Crystal	Symmetry	System	Functional	Remark	Highest Γ-point phonon frequency [cm⁻¹]	experimental value
Pb4Bi4Se5Te5	Pm	-	GFN1-xTB (tight binding)	without LO-TO splitting	202	-
B4P3As	I-42m	-2% uniaxial strain along [001]	GGA-PBEsol	without LO-TO splitting	814	-
tribromofluoromethane	Pnma	-	rVV10	without LO-TO splitting	975	-
carbon dioxide	P4_2/mnm	2 GPa	LDA	without LO-TO splitting	2370	CO2 (alpha-CO2 (cubic), Pa-3): highest zone-centre phonon = 2344 cm⁻¹ (film, 65 K, infrared transmission spectroscopy)
Ag2InBS4	I-4	-	PET-OMAD-S (machine-learned potential)	without LO-TO splitting	602	-
cesium monouranate	Cmmm	-	GGA-PBEsol	without LO-TO splitting	695	-
Al3Ga3Sb4As2	P3m1	-	GGA-PBEsol	without LO-TO splitting	351	-
Sc4HfCd5	P4/mmm	-	GGA-PBEsol	without LO-TO splitting	199	-
Mn4Fe3Al	Immm	-	MACE-MPA-0 (machine-learned potential)	without LO-TO splitting	338	-
zinc(II) selenide	-	-	LDA	without LO-TO splitting	221	highest zone-centre phonon = 205 cm⁻¹ (zinc blende, powder, 300 K, Raman scattering)
Ba2PdSe	R-3m	-	GGA-PBEsol	without LO-TO splitting	120	-
SrCu3InSe4	Ama2	-	SevenNet-l3i5 (machine-learned potential)	without LO-TO splitting	217	-
C6H8I4Hg2N2	P-1	-	rVV10	without LO-TO splitting	3066	-
IrSeF	P3m1	-	LDA	doubtful: it relaxed to a cell whose proportions differ from the given one's by over 8%; without LO-TO splitting	326	-
C4H6O2Te2	P-1	-	rVV10	without LO-TO splitting	3064	-
4H-germanium	-	under +4.5% shear between [0001] and [11-20]	MACE-MPA-0 (machine-learned potential)	without LO-TO splitting	275	unstrained Ge (diamond, Fd-3m): highest zone-centre phonon = 300.7 cm⁻¹ (single crystal, 298 K, Raman scattering)
Pb3SSe2	P-3m1	-	r²SCAN	without LO-TO splitting	202	-
CdSr2RhO5	Immm	-	PET-MAD-S 1.6 (machine-learned potential)	without LO-TO splitting	750	-
indium bismuthide	P4/nmm	-	GGA-PBEsol	without LO-TO splitting	121	-
SrNiCuZn	R3m	-	HSE06	without LO-TO splitting	220	-
C16H6F4N2O2	P21/c	at 6 GPa	HSE06+D3(BJ)	doubtful: the cell isn't fully relaxed; without LO-TO splitting	3473	-
Cu2HgGeSe2Te2	C2	-	MACE-MPA-0 (machine-learned potential)	without LO-TO splitting	215	-
Ag2Ni	P-3m1	-	GGA-PBEsol	without LO-TO splitting	229	-
Ca2LaNbO6	C2/m	-	MACE-MPA-0 (machine-learned potential)	without LO-TO splitting	710	-